DFT results

| compound | space group | system | theory | remark | result | observed |
|---|---|---|---|---|---|---|
| Hg6SSe5 | R3 | - | r²SCAN | - | Hill-averaged shear modulus GH 13.30 GPa; aggregate Young's modulus Y (VRH) 36.65 GPa; elastic tensor component C11 68.58 GPa; elastic tensor component C12 44.19 GPa; elastic tensor component C13 36.12 GPa; elastic tensor component C33 81.07 GPa | - |
| hcp Al | P63/mmc | shear strain of +1.5% between the [1-100] and [11-20] directions | GGA-PBE | doubtful: the differences between the cells may be largely numerical noise or rounding | electronic DOS in a window of about ±0.2 eV centered on the Fermi energy 0.416 states/eV per atom; ⟨vF⟩ 15.06 10⁵ m/s | - |
| HfVO4 | P-421m | under biaxial strain of -1% in the (001) plane | MACE-MPA-0 (machine-learned potential) | - | cell volume per atom 11.4 Å³/atom | - |
| TiTaGe2 | Pmm2 | under biaxial strain of +1% in the (100) plane | MACE-MPA-0 (machine-learned potential) | - | cell volume per atom 16.5 Å³/atom | - |
| PdNi3GeSi | P3m1 | - | PET-OMat-S (machine-learned potential) | - | bulk modulus B 170 GPa | - |
| NbO2 | I41/amd | under biaxial strain of -3% in the (001) plane | GGA-PBEsol | - | cell volume per atom 11.0 Å³/atom | unstrained NbO2 (I41/a): volume = 11.59 Å³/atom (diffraction) |
| Fe2SiO5 | Cmc21 | - | PBE+U | - | net spin moment 0.00 μB per atom | - |
| ScBN2 | Amm2 | - | DFT-LDA | - | electronic DOS in a window of about ±0.2 eV centered on the Fermi energy 0.071 states/eV per atom | - |
| TaNbAl6 | Cmmm | - | GGA-PBE | doubtful: it includes the strain energy of another functional's geometry | formation enthalpy -0.37 eV/atom | - |
| OsPb | P213 | - | DFT-LDA | - | formation enthalpy 1.04 eV/atom | - |
| BaTe2 | I4/mcm | +2% biaxial strain in (001), no Poisson relaxation | GGA-PBE | - | electron band mass 0.34 m_0 | - |
| Ruddlesden-Popper Ba2ZrO4 | - | - | GGA-PBE | - | calculated Eg^dir 3.237 eV | - |
| Ti2N2O | Cmc21 | +1% uniaxial strain along [100] | GGA-PBE | doubtful: the k-points may have missed a band edge, or a crossing of bands | electron band mass 0.99 m_0 | - |
| GeSi3C3Sn | Cm | - | DFT-LDA | doubtful: it includes the strain energy of another functional's geometry | formation enthalpy 0.28 eV/atom | - |
| In6PAs3Sb2 | Pmm2 | - | DFT-LDA | - | formation enthalpy -0.14 eV/atom | - |
| PtSSe | Cm | P3m1-ordered | DFT-LDA | - | calculated band gap 0.00 eV | - |
| LaTaO4 | Cmc21 | under biaxial strain of -1.5% in the (001) plane | GGA-PBE | - | ΔE vs. the undeformed cell 4.509 meV atom⁻¹; half-trace of the in-plane stress tensor (compression negative) -3.191 GPa | - |
| SbInSe2Te | R3m | - | optB88-vdW | doubtful: the gap is so narrow that the bands may be crossed or inverted | calculated band gap 0.14 eV | - |
| cubic In2Ge2O7 | - | under biaxial strain of -0.5% in the (110) plane | r²SCAN | - | cell volume per atom 10.4 Å³/atom | unstrained In2Ge2O7 (C2/m): volume = 12.54 Å³/atom (diffraction) |
| ScAlN2 | P3m1 | under uniaxial strain of +0.75% in the [0001] direction | GGA-PBEsol | - | ΔE vs. the undeformed cell 0.194 meV atom⁻¹; uniaxial tensile stress (negative in compression) 0.672 GPa | - |
| NaLaTi2O6 | Pmm2 | external pressure of 7.5 GPa | MACE-MPA-0 (machine-learned potential) | - | cell volume per atom 11.5 Å³/atom | - |
| Cd4Zn2SSe5 | P3m1 | under biaxial strain of -1.5% in the (0001) plane | r²SCAN | - | cell volume per atom 25.7 Å³/atom | - |
| Sn2V2Te5 | P-3m1 | - | DFT-LDA | - | net spin moment 0.46 μB per atom | - |
| MoSSe | - | free-standing 2D crystal, biaxially strained in plane by +2.4% | GGA-PBEsol | - | average nearest-neighbour interatomic distance 2.447 angstrom; vertical distance between the top and bottom atoms 3.377 angstrom; shortest Mo–X distance (X in the first shell) 2.402 angstrom; maximum first-shell Mo–neighbour separation r_max 2.536 angstrom | - |